Simulation summary

Pt₃Bi (Pm3̄m) by r²SCAN => computed VBM–CBM gap 0.00 eV
KC₈Br (Pmmm) by r²SCAN => total magnetic moment per atom 0.00 μ_B/atom
K₄V₂O₇ (C2/m), spin polarization neglected by r²SCAN+U => mass per unit volume 2.72 g/cc
Ti₂TaO₆Br (Cmcm) by r²SCAN+rVV10 => electron effective mass in the lightest direction 0.49 m_e, electron DOS mass 1.04 m_e, splitting between the lowest and next conduction bands at the conduction band minimum 0.16 eV, minimum energy separation to the next conduction band for states near the CBM 0.12 eV, minimum eigenvalue of the hole effective-mass tensor 0.96 m_e, valence-band DOS effective mass 6.04 m_e
Cu₄SiAs₃P₅ (P1) by HSE06 => computed VBM–CBM gap 1.61 eV
β-HfNBr by r²SCAN => mass per unit volume 7.92 g/cc, energy above the convex hull of competing phases -150 meV atom⁻¹, cohesive energy (E_coh) 6.07 eV/atom
double perovskite Ba₂HoRuO₆ by r²SCAN => average volume per atom 14.5 Å³ per atom; vs experiment: volume = 14.51 Å³/atom (diffraction)
GaTeBr (Pnnm) by HSE06 => computed VBM–CBM gap 2.93 eV
Tl₂TiF₆ (Fm3̄m) by r²SCAN+rVV10 => average volume per atom 16.8 Å³ per atom
La₄Ni₃O₁₂ (R3̄) by r²SCAN+U => E_form -2.36 eV/atom
RbHgF₄ (Cmmm) by r²SCAN => total magnetic moment per atom 0.00 μ_B/atom
PdO (Fm3̄m) by r²SCAN linear response, mean field => molecular-field Néel point from a linear-response calculation 990 K
K₂Ti₆O₁₂S (C2/m) by r²SCAN+rVV10 => elastic shear modulus 48 GPa, Young's modulus 126 GPa
SrBi2O6 (P-31m) by r²SCANh => average volume per atom 15.8 Å³ per atom; vs experiment: volume = 15.77 Å³/atom (diffraction)
KTaWO6 (R3) by r²SCAN => total magnetic moment per atom 0.00 μ_B/atom
Th₂Bi (I4/mmm) by r²SCAN+rVV10 => average volume per atom 31.6 Å³ per atom